Calculated properties

* ordered Sn0.625Si0.375 [Pm]: r²SCAN mean atomic volume 29.1 Å^3/atom
* ScAgTe2 [P-3m1]: PET-OMAD-S (machine-learned potential) mean atomic volume 25.1 Å^3/atom
* Sc2PbTiO6 [R3], +3.6% equibiaxial strain in (0001): r2SCAN+rVV10 mean atomic volume 12.8 Å^3/atom
* InNbO4 [Cmmm]: HSE mean atomic volume 12.3 Å^3/atom; vs experimental value: InNbO4 (P2/c): volume = 11.96 Å³/atom (diffraction)
* NbPt2 [Immm], +1.6% equibiaxial strain in (001): optB88-vdW mean atomic volume 16.5 Å^3/atom; vs experimental value: unstrained NbPt2 (Immm): volume = 15.60 Å³/atom (diffraction)
* BeZn3S4 [P-43m]: LDA mean atomic volume 17.3 Å^3/atom
* CsCl-type RhIn [Pm-3m], -1.6% equibiaxial strain in (110): LDA mean atomic volume 15.6 Å^3/atom; vs experimental value: unstrained RhIn (Pm-3m): volume = 16.32 Å³/atom (diffraction)
* Cs2Al2Sb2S [C2/m]: TM mean atomic volume 33.0 Å^3/atom